Calculated properties

Within HSE06, lanthanum gold nitride (La3AuN3) [P4/mmm] is found to have a bulk modulus of 128 GPa.
Within MACE-MPA-0 (machine-learned potential), magnesium bismuth oxide (MgBi2O6) [P-421m] is found to have a bulk modulus of 108 GPa.
the Rh-Li compound RhLi7 [Fm-3m] was studied in PBEsol, where its bulk modulus equals 29 GPa.
Within SevenNet-l3i5 (machine-learned potential), Ti3Cr2 [I4/mmm] is found to have a bulk modulus of 158 GPa.
Within SG4, PbHg2STe2 [P3m1] is found to have a bulk modulus of 29 GPa.
sodium lithium lanthanum phosphide (NaLi2LaP2) [P-3m1] was studied in PET-OMAD-S (machine-learned potential), where its bulk modulus equals 49 GPa.
Within Stillinger-Weber (force field), wurtzite CdTe [P63mc] is found to have a bulk modulus of 43 GPa. Measurements on CdTe (F-43m) find a bulk modulus of 43.7 GPa.
silver germanide (Ag5Ge) [Amm2] was studied in PET-MAD-S 1.6 (machine-learned potential), where its bulk modulus equals 87 GPa.